First-principles data

Calculations on ZrVCo [Imma] with TPSS yield a calculated bandgap of 0.00 eV. With HSE06, we obtain for CsCl-type MnPd (-1.2% biaxial strain in the (001) plane) (remark: not the ground state) a calculated bandgap of 0.00 eV. Experimentally, unstrained MnPd (P4/mmm) has a band gap of 0 eV (metallic, no gap). Calculations on CsKNaAs [P-3m1] (on the lattice of CsKNaP) with LDA (remark: doubtful: it relaxed to a cell whose proportions differ from the given one's by over 8%) yield a calculated bandgap of 0.52 eV. With HSE06, we obtain for SnGeSeTe [P21/m] (remark: doubtful: the step to a band edge, which was taken from another method's bands, may not hold here) a calculated bandgap of 0.79 eV. With evGW0@r2SCAN, we obtain for Bi3SbSe2Te4 [R3m] a calculated bandgap of 0.80 eV. With MN15, we obtain for GeSe2 [I-42d] (-3% biaxial strain in the (110) plane) a calculated bandgap of 4.08 eV. Experiment gives unstrained GeSe2 (amorphous, glass) an optical gap of 2.24 eV (approximate). With HSE06, we obtain for RbCa2Cl5 [Immm] (at 4.5 GPa) a calculated bandgap of 6.00 eV. Calculations on Na2Li2SSe [P4mm] with DD-RSH-CAM yield a calculated bandgap of 4.51 eV. Calculations on N [P63/mmc] with PBEsol+D3(BJ) yield a calculated bandgap of 6.82 eV. Experiment gives N2 (Pa-3) an optical gap of 8.5 eV (film, 6 K, VUV absorption). Calculations on Ba2ScAuO6 [Fm-3m] (on the lattice of Ba2YAuO6) with HSE06 yield a calculated bandgap of 2.54 eV. Calculations on NbRhCo2 [P4/mmm] with PBEsol yield a calculated bandgap of 0.00 eV. With ωB97X, we obtain for LiInSn2O6 [R3] a calculated bandgap of 8.16 eV. With HISS, we obtain for Sn2Pb2CGe3 [Pmm2] a calculated bandgap of 0.00 eV. With HSE06, we obtain for Ra2Zn4AsP3 [Amm2] a calculated bandgap of 0.63 eV. Calculations on ordered Ba0.5Sr0.5Te [P4/mmm] with DD-r2SCANH yield a calculated bandgap of 2.85 eV. Calculations on CdZn6S7 [R3m] with HISS+SOC yield a calculated bandgap of 3.32 eV.